Calculated properties

trigonal GeGa2Sb2Te7 in #156 by DFT (LDA) (remark: doubtful: it includes the strain energy of another functional's geometry) => formation enthalpy -0.13 eV per atom
Sc2Bi2As3Cl3 in C2/m by PBE+D3(BJ) => formation enthalpy -0.98 eV per atom
orthorhombic NiPdSi2 in #25, uniaxially strained by -1.5% along [001] by DFT-PBE (remark: doubtful) => average volume per atom 13.1 Å³/atom
Nb2WReS8 in P3m1 by rSCAN => electronic density of states near the Fermi level (within about 0.4 eV) 0.503 states/eV per atom, max. atomic spin moment ms 0.008 Bohr magnetons
tetragonal Co3TaTi2 in #123 by SevenNet-l3i5 (machine-learned potential) => Hill-averaged shear modulus GH 17.78 GPa, E_Hill 51.50 GPa, single-crystal elastic constant C11 181.3 GPa, single-crystal elastic constant C12 161.3 GPa, single-crystal elastic constant C13 156.3 GPa, single-crystal elastic constant C33 187.0 GPa
tetragonal Sn3Sr2BaO9 in #123 by DFT-PBEsol (remark: doubtful) => directionally averaged hole effective mass (harmonic mean) 1.456 m0
rhombohedral GaP in #166 by RPBE => Hill-averaged shear modulus GH 46.39 GPa, E_Hill 112.5 GPa, total energy with respect to the Pa-3 structure -50.22 meV per atom; vs lab value: GaP (F-43m): shear modulus 56 GPa (polycrystal, 298 K), Young's modulus 142 GPa
monoclinic GeSi7C8 in #6 by HSE06@PBE => calculated Eg^dir 3.003 eV
MnP-type PtGe in #62, +0.8% equibiaxial strain in (001) by MACE-MPA-0 (machine-learned potential) => average volume per atom 16.9 Å³/atom; vs lab value: unstrained PtGe (Pnma): volume 16.08 Å³/atom (diffraction)
orthorhombic PbBr2 in #62, uniaxially strained by +2% along [100] by rev-vdW-DF2 => strain energy Es 0.878 meV per atom, applied uniaxial stress (σ > 0 for tension) 0.410 GPa
tetragonal TaLaO4 in #115 by DFT-PBEsol => calculated Eg^dir 2.644 eV
cubic InAgAuPd in #216 by DFT (LDA) (remark: without LO-TO splitting) => top zone-centre optical mode 163 1/cm
hexagonal Li2SeO in #187 by SevenNet-0 (machine-learned potential) (remark: doubtful: it relaxed to a cell whose proportions differ from the given one's by over 8%) => average volume per atom 13.4 Å³/atom
cubic Al2La in #227, at the lattice parameters of ScAl2 by PW91 (remark: without LO-TO splitting) => top zone-centre optical mode 460 1/cm
hexagonal RuMo in #187, -1.2% equibiaxial strain in (0001) by PET-OMAD-S (machine-learned potential) => average volume per atom 14.1 Å³/atom
B19 IrMo, uniaxially strained by +1% along [010] by DFT-r2SCAN => lattice constant a 4.427 Å, unit-cell edge length b 2.789 Å, length of lattice vector c 4.819 Å, mass per unit volume 16.08 g/cm3, average nearest-neighbor distance 2.718 Å, d_min(Mo–first shell) 2.718 Å; vs lab value: IrMo (Pmma): a = 4.429, b = 2.752, c = 4.804 Å (diffraction, on the paper's own axes)